{"formula": "BaPd3Sn2", "sg": "P6mm", "xc": "r2SCAN meta-GGA", "V/N [Å³ per atom]": 22.6}
{"formula": "SrTi7Co16Ge8", "sg": "Fm-3m", "xc": "r2SCAN meta-GGA", "V/N [Å³ per atom]": 12.6}
{"formula": "Hg7Cd24PtTe32", "sg": "P2", "xc": "r2SCAN+rVV10", "V/N [Å³ per atom]": 34.4}
{"formula": "FeSi-type ZrSb", "xc": "r2SCAN meta-GGA", "V/N [Å³ per atom]": 22.8}
{"formula": "Zn2SeS", "sg": "P3m1, trigonal", "xc": "r2SCAN+rVV10", "V/N [Å³ per atom]": 20.9}
{"formula": "ZnNb12Se16", "sg": "P-1, triclinic", "xc": "r2SCAN+rVV10", "V/N [Å³ per atom]": 20.9}
{"formula": "BaZnS2", "sg": "Pnma, orthorhombic", "xc": "r2SCAN+rVV10", "V/N [Å³ per atom]": 24.5}
{"formula": "Sc5GeTe4", "sg": "C2/m, monoclinic", "xc": "r2SCAN meta-GGA", "V/N [Å³ per atom]": 24.7}
{"formula": "AgCuCdGeSe4", "sg": "I-4, tetragonal", "xc": "r2SCAN meta-GGA", "V/N [Å³ per atom]": 24.6}
{"formula": "BaW31", "sg": "Fm-3m", "xc": "DFT (PBEsol)", "V/N [Å³ per atom]": 15.9}
{"formula": "RbTlS4", "sg": "P1, triclinic", "xc": "r2SCAN+rVV10", "V/N [Å³ per atom]": 28.4}
{"formula": "Sc3TlN", "sg": "Pm-3m, cubic", "xc": "r2SCAN meta-GGA", "V/N [Å³ per atom]": 17.6}
{"formula": "Ba3FeNb2O9", "sg": "P-3m1", "xc": "r2SCAN meta-GGA", "V/N [Å³ per atom]": 13.7}
{"formula": "lanthanum tungsten nitride", "sg": "R3c, rhombohedral", "xc": "HSE06+D3", "V/N [Å³ per atom]": 12.4}
{"formula": "SrAg2", "sg": "Imma, orthorhombic", "xc": "r2SCAN meta-GGA", "V/N [Å³ per atom]": 25.5, "experimental value": "volume = 25.57 Å³/atom (diffraction)"}
{"formula": "stannite CuZn2GaSe4", "sg": "I-42m", "xc": "HSE06+D3", "V/N [Å³ per atom]": 21.7}
{"formula": "Pb2HfZrO6", "sg": "R3, rhombohedral", "xc": "r2SCAN meta-GGA", "V/N [Å³ per atom]": 14.4}
{"formula": "AgAlP2S6", "sg": "C2, monoclinic", "xc": "r2SCAN+rVV10", "V/N [Å³ per atom]": 20.3}
{"formula": "La17CrSn6O36", "sg": "P1, triclinic", "xc": "r2SCAN meta-GGA", "V/N [Å³ per atom]": 17.2}
{"formula": "Cd7SnSi8P16", "sg": "I-4", "case": "no spin", "xc": "r2SCANh", "V/N [Å³ per atom]": 21.4}
{"formula": "Ti3MnCo4", "sg": "R-3m, rhombohedral", "xc": "r2SCAN meta-GGA", "V/N [Å³ per atom]": 12.9}
{"formula": "Ti3C2Se2", "sg": "R-3m, rhombohedral", "xc": "r2SCAN meta-GGA", "V/N [Å³ per atom]": 14.9}
{"formula": "Rb2KInCl6", "sg": "Fm-3m, cubic", "xc": "r2SCAN+rVV10", "V/N [Å³ per atom]": 31.3}
{"formula": "Ba5CrN5", "sg": "C2/m", "xc": "r2SCAN meta-GGA", "V/N [Å³ per atom]": 24.9}